Calculated properties

In the lab, ZrW2O8 (P213) shows a = 9.149 Å (298 K, powder X-ray diffraction). vdW-DF2 predicts that α-zirconium tungstate has an a-axis lattice constant of 9.386 Å.
Experimentally, LiAl3 (Pm-3m) has a = 4.01 Å (δ' (L1_2), precipitate in Al-Li alloys). RPBE predicts that δ′-LiAl3 has an a-axis lattice constant of 4.056 Å.
In the lab, RbAuI3 (C2/m) shows a = 13.447, b = 7.873, c = 8.767 Å (single crystal, 200 K, single-crystal X-ray diffraction, on the paper's own axes). optB88-vdW predicts that RbAuI3 (C2/m, no. 12) has an a-axis lattice constant of 13.279 Å, a unit-cell edge length b of 7.936 Å, a cell length c of 8.723 Å and a β angle of 118.13 degrees.
In the lab, Mg3Al2Si3O12 (Ia-3d) shows a = 11.456 Å (298 K, diffraction). optB88-vdW gives Mg3Al2Si3O12 (Ia-3d) an a-axis lattice constant of 11.522 Å.